DFT results

Crystal, Space group, Case, Theory, Remark, Calculated band gap [eV], observed
Sn2Zn3Te2O3, "P1, #1", -, DD-r²SCANH, -, 1.25, -
AgAl2Te4, "P-42m, #111", -, HSE06, -, 0.00, -
La4Ga3FeO12, "P-1, #2", -, LDA, -, 0.46, -
MgCd5ZnTe7, "R3m, #160", "uniaxial ε_[11-20] = +2%, ε⊥ = 0", r2SCAN, -, 1.17, -
MnGa4, "Im-3m, #229", -1% equibiaxial strain in (110), HSE06, not the ground state, 0.00, "unstrained MnGa4 (Im-3m): band gap 0 eV (a metal, no gap)"
PdBr2, Pa-3, -, LDA, -, 0.00, -
Sc4SbTe4, C2/m, -, OFR2, -, 0.00, -
C9H3Cl2NO2S, "C2/c, #15", -, DD-r²SCANH, -, 5.21, -
Hg3SeTe2, "I-4m2, #119", external pressure of 4 GPa, B3LYP, -, 0.26, -
CrWN2, "Cm, #8", -, PBEsol, -, 0.00, -
Co3IrN, "Pm-3m, #221", -, PBEsol+SOC, -, 0.00, -
MnAu9Cu2, P4/mmm, -, LDA, -, 0.00, -
Mg3IrO6, "R-3, #148", -2% equibiaxial strain in (0001), OFR2, -, 0.00, -
Zr3ScS4, Pm-3m, -, optPBE-vdW, -, 0.00, -
Hf2Zr2S7Se, "P3m1, #156", -, HSE06+D3, -, 1.17, -
Mn2Ir2Co2GaSi, P-4m2, "+1.5% biaxial strain in the (001) plane, other dimensions held", PBEsol+DMFT, -, 0.00, -
Sr2GeO2Te2, "C2/m, #12", external pressure of 3 GPa, PBEsol, -, 0.53, -
MoCuAl2, "P4/mmm, #123", -, rSCAN, -, 0.00, -
AlTaO4 (aluminum tantalate), "Cmcm, #63", -, GW (G₀W₀@r²SCAN), -, 6.14, -
Au2CO3, "P21/m, #11", -, GW (G₀W₀@HSE06), -, 2.02, -
Cd5SSeTe3, "R3m, #160", at the lattice parameters of Hg5SSeTe3, GW (G₀W₀@r²SCAN), -, 1.00, -
Ge5SnS5Te, P3m1, -, HSE06, -, 0.00, -
BaAg2SnSe3Te, "P1, #1", -, ωB97X, -, 5.09, -
Ga4Al2P3As3, Pm, +1.2% uniaxial strain along [100], HSE06@PBE, -, 1.83, -